In the lab, AgGaTe2 (I-42d) shows a formation enthalpy of -119.6 kJ/mol, or -0.3099 eV/atom (298 K, EMF).
Q: What does PBE+D3 give for chalcopyrite silver gallium ditelluride?
A: The formation energy is -0.20 eV/atom.

Q: What does BLYP give for spinel CdCr2Se4 (Fd-3m)?
A: The spin moment of Cr is 2.90 μB.

When NaYTe4O10 (P42/nbc) is measured, the volume is 16.82 Å³/atom (298 K, diffraction).
Q: What does r²SCAN+D4 give for NaYTe4O10 (P4_2/nbc)?
A: The volume is 16.7 Å³/atom.

In experiments on CuCl (F-43m), the formation enthalpy is -137.2 kJ/mol.
Task: estimate the DFT-PBE result for zinc-blende CuCl (F-43m).
Answer: formation energy -0.40 eV/atom